Computed values

Compound & Symmetry & System & Theory & Remark & Result & measured \\
\hline
BaZnF₄ & Cmc2₁ & - & revTPSS & - & isotropic modulus of rigidity 24.5 GPa; polycrystalline elastic modulus E 64.3 GPa; aggregate Poisson's ratio 0.312; C11 133 GPa; C12 41.4 GPa; C13 62.5 GPa & - \\
EuZnGeS₄ & Fddd & - & vdW-DF-cx & in its own antiferromagnetic order & net spin moment 0.00 μ_B/atom & - \\
TeI₄ & I4₁/amd & - & HSEsol & - & calculated min. direct gap 2.46 eV & - \\
TlBiTe₂ & R3̄m & - & r2SCAN+rVV10 & - & V/N 34.7 Å3/atom & - \\
Ti₃AlC₂ & P6₃/mmc & - & HSE06 hybrid DFT & the same as without the splitting, since it is a metal in HSE06 & frequency of the highest optical mode at Γ with LO–TO splitting 694 cm^-1 & - \\
α-BiTaO₄ & - & single point on the r2SCAN geometry & QSGW with the vertex & - & calculated energy band gap 5.51 eV & BiTaO4 (P-1): band gap 2.77 eV (powder, UV-visible diffuse reflectance) \\
cubic Cu₃N & - & - & r2SCANh & without LO-TO splitting & ω_max(Γ) 675 cm^-1 & Cu3N (cubic anti-ReO3, Pm-3m): highest zone-centre phonon 629.1 cm⁻¹ (film, FTIR reflectivity and transmissivity) \\
1T-TiS₂ & - & - & HSEsol & - & formation energy from the elements -1.50 eV atom⁻¹ & formation enthalpy -400.8 kJ/mol, or -1.385 eV/atom (298.15 K) \\
Sn2Ta2O7 & Fd-3m & - & optB88-vdW & - & calculated min. direct gap 1.67 eV & - \\
BiTeCl & P6₃mc & - & AM05 & it relaxed far from the starting structure & V/N 47.4 Å3/atom & - \\
mullite-type BiMn₂O₅ & - & - & r2SCAN+D4 & - & bulk modulus K 154 GPa & bulk modulus 138 GPa (synchrotron powder XRD in diamond anvil cell) \\
iron pyrite (FeS₂) & - & - & revPBE+D3 & - & static k value 25.8 & static permittivity 26.31 (infrared reflectivity oscillator fit) \\